Simulation summary

When cubic BaTiO3 (Pm-3m) (+1% biaxial strain in the (111) plane) is calculated with DFT-PBE, the CBM effective mass is 0.61 m₀. Measurements on unstrained BaTiO3 (phase not stated) find an electron mass of 10 m_e (smallest effective mass, slightly oxygen-deficient).
When Li2HN (R3m) is calculated with HSE06@PBE, the calculated minimum direct energy gap is 3.973 eV.
When AlIn2As2P (P3m1) (at a pressure of 3 GPa) is calculated with DFT-r2SCAN, the volume per atom is 24.6 A^3/atom.
We ran PBE+D3(BJ) on CuSnO2 (P4mm) and found that its volume per atom is 15.3 A^3/atom.
We ran PET-OMat-S (machine-learned potential) on In2Mn6CN (P4/mmm) ((001)-plane biaxial strain: -1.5%) and found that its strain energy per atom is 2.690 meV per atom and its avg. in-plane stress (+ = tension) is -2.712 GPa.
When ZnCd2Te3 (Imm2) (ε_[001] = +0.75%, uniaxial) is calculated with bond-order (force field), the strain energy per atom is 0.207 meV per atom and the longitudinal stress in uniaxial tension (+) or compression (−) is 0.279 GPa.
We ran PET-OMat-S (machine-learned potential) on CrFeCoZn (F-43m) and found that its volume per atom is 12.3 A^3/atom.
We ran DFT-PBEsol on BiInAg7Au (Pm) and found that its mass density is 11.00 g/cm^3, its mean nearest-neighbour distance is 2.857 angstrom, its lattice parameter along the a axis is 4.125 angstrom, its b is 3.919 angstrom, its lattice constant c is 12.09 angstrom and its conventional unit-cell parameter β is 99.71 degrees.
When La3SiI5 (P-1) is calculated with DFT-PBEsol, the volume per atom is 39.6 A^3/atom.
When hexagonal-diamond Ge (P63/mmc) is calculated with rev-vdW-DF2 (remark: without LO-TO splitting), the highest-frequency Γ mode without LO–TO splitting is 277 cm^-1. When Ge (P63/mmc) is measured, the highest zone-centre phonon is 299 cm⁻¹ (4-layer polytype, powder, Raman).
When SnWO5 (I4mm) is calculated with HSE06@PBE, the calculated minimum direct energy gap is 3.979 eV.
When A15 Nb3Pt (Pm-3n) is calculated with LAK, the volume per atom is 18.2 A^3/atom. When Nb3Pt (Pm-3n) is measured, the volume is 17.16 Å³/atom (diffraction).
When CsMgI3 (P63/mmc) is calculated with DFT-PBE, the calculated minimum direct energy gap is 3.292 eV. As measured, it has a band gap of 4.8 eV (CsNiCl3 type, approximate value).
We ran PET-OMat-S+D3(BJ) (machine-learned potential) on AlMgSe2I (P2/m) and found that its volume per atom is 26.7 A^3/atom.
When Hf2SrBaO6 (Amm2) is calculated with MACE-MPA-0 (machine-learned potential) (remark: without LO-TO splitting), the highest-frequency Γ mode without LO–TO splitting is 705 cm^-1.
When Sr2Cl2BrI (R3m) ((0001)-plane biaxial strain: +1.2%) is calculated with DFT-PBEsol, the hole conductivity effective mass (directional harmonic mean) is 1.562 m₀, the strain energy per atom is 0.798 meV per atom and the avg. in-plane stress (+ = tension) is 0.312 GPa.
When A15 V3Pb (Pm-3n) is calculated with DFT-r2SCAN, the mass density is 9.585 g/cm^3, the mean nearest-neighbour distance is 2.572 angstrom, the lattice parameter along the a axis is 4.997 angstrom and the average distance from the Pb site to its 12 nearest neighbors is 2.793 angstrom. Experiment gives it a = 4.937 Å (A15).
When Pd3Rb2Te4 (Fddd) is calculated with rev-vdW-DF2, the hole conductivity effective mass (directional harmonic mean) is 0.662 m₀.
When Ga3InSe4 (P3m1) is calculated with r2SCAN+rVV10, the ΔHf is -0.65 eV per atom.
We ran DFT-PBEsol on Ni4As3Bi (Pmm2) (ε_[100] = -0.5%, uniaxial) and found that its calculated band gap is 0.00 eV.
When CoP3 (Im-3) (-0.75% biaxial strain in the (111) plane) is calculated with PET-MAD-S 1.6 (machine-learned potential), the volume per atom is 14.2 A^3/atom. Experiment gives unstrained CoP3 (Im-3) a volume of 14.33 Å³/atom (diffraction).
When InAlB2N4 (Pm) (+3% biaxial strain in the (010) plane) is calculated with DFT-r2SCAN, the lattice parameter along the a axis is 5.135 angstrom, the b is 2.734 angstrom, the lattice constant c is 6.302 angstrom, the mass density is 4.215 g/cm^3, the mean nearest-neighbour distance is 1.638 angstrom and the shortest B nearest-neighbour distance is 1.482 angstrom.
We ran DFT-r2SCAN on MoC (P63/mmc) (remark: doubtful) and found that its mean Fermi velocity ⟨vF⟩ is 3.658 10⁵ m/s.
When MgSeO4 (Cmcm) (constrained to the MnSeO4 lattice) is calculated with DFT-HSE06, the calculated minimum direct energy gap is 5.114 eV.
When PbSi2C3 (Imm2) is calculated with DFT-PBE, the volume per atom is 12.7 A^3/atom.
When NbTaAsP (Imm2) (ε_[010] = -0.8%, uniaxial) is calculated with r2SCAN+rVV10, the DOS near EF (about ±0.2 eV) is 0.128 states/eV per atom.
When YScGaN3 (P3m1) (on the lattice of YScInN3) is calculated with DFT (LDA), the mean nearest-neighbour distance is 2.283 angstrom and the average distance from the Ga site to its 6 nearest neighbors is 2.254 angstrom.
We ran DFT (LDA) on NbTiSr2O6 (P4/mmm) ((100) biaxial strain, ε∥ = +2.4%, ε⊥ = 0) and found that its DOS near EF (about ±0.2 eV) is 0.226 states/eV per atom.
We ran DFT-PBE on Nb5Ta3P8 (P3m1) and found that its DOS near EF (about ±0.4 eV) is 0.275 states/eV per atom.
We ran PET-OMAD-S+D3(BJ) (machine-learned potential) on tetradymite-type Sb2SeTe2 ((0001)-plane biaxial strain: +0.8%) and found that its strain energy per atom is 0.481 meV per atom and its avg. in-plane stress (+ = tension) is 0.338 GPa.
We ran DFT-r2SCAN on Al2InSb3 (I-4m2) (constrained to the GaAl2Sb3 lattice) and found that its calculated band gap is 1.31 eV.
When Pb2HfTiO6 (P4/mmm) is calculated with DFT-PBEsol, the volume per atom is 12.9 A^3/atom.